Calculations on ZrTa₂W₈ (C2/m) with SOGGA11 yield an electronic DOS in a window of about ±0.4 eV centered on the Fermi energy of 0.526 states/eV per atom.

With TASK, we obtain for AuCoCl₃ (Cmc2₁) a maximum local spin moment of 2.596 Bohr magnetons.

Calculations on IrCo₂PdGa₄ (C2/m) (R-3m order) with SevenNet-0 (machine-learned potential) yield a cell volume per atom of 13.5 Å³/atom.

With r²SCAN+D3(BJ), we obtain for TiVSn₂S₈ (P3̄m1) a calculated band gap E_g of 0.00 eV.

With PET-OMat-S (machine-learned potential), we obtain for WNbSi3C5 (P3m1) a cell volume per atom of 11.8 Å³/atom.

With PET-MAD-S 1.6 (machine-learned potential), we obtain for ZrMoS2Te2 (P-6m2) (remark: doubtful: it includes the strain energy of another functional's geometry) a ΔE_f of -0.73 eV per atom.

Calculations on Ni₆Pd₂Sn₃Sb (Pmm2) (-0.5% uniaxial strain along [001]) with HSE06 hybrid DFT yield a calculated band gap E_g of 0.00 eV.

Calculations on Sb₂SSe₂ (R3m) with r²SCAN+D3(BJ) yield an electron effective mass m* of 0.22 m_e.

Calculations on NiPtBi₃ (P2₁/m) (-0.75% uniaxial strain along [001]) with PET-OMAD-S (machine-learned potential) yield a cell volume per atom of 22.9 Å³/atom.

Calculations on zirconium(IV) selenide (ZrSe₂) (R3̄m) with SCAN+rVV10 yield a calculated E_g (direct) of 1.388 eV. Experimentally, ZrSe2 (P-3m1) has a smallest direct gap of 1.61 eV.

With PET-OMAD-S (machine-learned potential), we obtain for A15 trimolybdenum silicide (Pm3̄n) (+3% biaxial strain in the (001) plane, other dimensions held) an E(ε) − E(0) of 45.78 meV atom⁻¹ and an average in-plane stress (σ_xx + σ_yy)/2 (tensile > 0) of 15.95 GPa.

Calculations on CoIrCuZn (F-43m) with PET-OMat-S (machine-learned potential) yield a cell volume per atom of 12.9 Å³/atom.

With HISS+SOC, we obtain for ZrIn₂Ga (I4/mmm) a calculated band gap E_g of 0.00 eV.

Calculations on ordered In₀.₈₇₅Al₀.₁₂₅N (Amm2) with r2SCAN meta-GGA (remark: doubtful: the gap is so narrow that the bands may be inverted) yield a hole conductivity effective mass (directional harmonic mean) of 0.111 m_e.

With MACE-MPA-0 (machine-learned potential), we obtain for Ta₃WB₃ (R3m) (at 12 GPa) a cell volume per atom of 12.3 Å³/atom.

With HSE06 hybrid DFT, we obtain for Na₂ZnBr₄ (Cmmm) (-1% biaxial strain in the (001) plane) a calculated E_g (direct) of 4.530 eV, an E(ε) − E(0) of 0.699 meV atom⁻¹ and an average in-plane stress (σ_xx + σ_yy)/2 (tensile > 0) of -0.325 GPa.

Calculations on zeta-Ti₄N₃ with GFN1-xTB (tight binding) yield a compression modulus of 218 GPa.

With DFT-LDA, we obtain for carbon ditelluride (CTe₂) (Ibam) (remark: doubtful: the k-points may have missed a band edge, or a crossing of bands) a calculated band gap E_g of 0.28 eV.

With rVV10, we obtain for W₂TiS₆ (P6̄m2) a cell volume per atom of 19.4 Å³/atom.

With DFT (PBEsol), we obtain for WMo₅N₃ (P3m1) (+3% biaxial strain in the (0001) plane) an electronic DOS in a window of about ±0.2 eV centered on the Fermi energy of 0.622 states/eV per atom, an E(ε) − E(0) of 31.69 meV atom⁻¹ and an average in-plane stress (σ_xx + σ_yy)/2 (tensile > 0) of 12.85 GPa.

Calculations on Ta₃Ni₄ (I4/mmm) with DFT (PBEsol) yield a compression modulus of 233 GPa.

With r²SCAN+rVV10, we obtain for W2Zr2Se3Te5 (P3m1) (on the lattice of W2Mo2Se3Te5) an electronic DOS in a window of about ±0.4 eV centered on the Fermi energy of 0.477 states/eV per atom.

Calculations on K₂CdTiO₄ (I4̄) (+2.25% shear strain between [001] and [110]) with r2SCAN meta-GGA yield an E(ε) − E(0) of 0.599 meV atom⁻¹ and a tangential stress of 0.490 GPa.

With PET-MAD-S 1.6 (machine-learned potential), we obtain for ordered Hf₀.₅Zr₀.₅Ga (P2₁/c) a ΔE_f of -0.66 eV per atom.

With PBEsol+U+SOC, we obtain for YUO₄ (P4/mmm) (remark: doubtful) an electronic DOS in a window of about ±0.2 eV centered on the Fermi energy of 0.186 states/eV per atom.

Calculations on RuIr₈ (I4/mmm) (-1.5% uniaxial strain along [100]) with r2SCAN meta-GGA yield a lattice parameter c of 3.865 Å, a density ρ of 21.46 g/cm^3, an avg. NN distance r_NN of 2.666 Å, a minimum first-shell distance around Ru of 2.668 Å, a longest Ru bond length in the first coordination shell of 2.708 Å and a mean lateral strain ε_lat of 0.344 %.

With DFT-LDA, we obtain for CuTe₅ (Cmmm) (remark: doubtful: it includes the strain energy of another functional's geometry) a ΔE_f of 0.08 eV per atom.

With r2SCAN meta-GGA, we obtain for RuRhCo₂Al₄ (I4/mmm) an electronic DOS in a window of about ±0.2 eV centered on the Fermi energy of 0.240 states/eV per atom.

With r2SCAN meta-GGA, we obtain for MnCrB8 (P2/m) a ΔE_f of -0.26 eV per atom.

With DFT-LDA, we obtain for SrHgSn₂ (Cmcm) (remark: doubtful: it includes the strain energy of another functional's geometry) a ΔE_f of -0.44 eV per atom.

Calculations on Mn5Ni (Amm2) with DFT (PBEsol) yield an electronic DOS in a window of about ±0.2 eV centered on the Fermi energy of 1.308 states/eV per atom.

With r2SCAN meta-GGA, we obtain for ordered GeS₀.₅Te₀.₅ (R3m) (+1.5% biaxial strain in the (0001) plane) a cell volume per atom of 24.6 Å³/atom.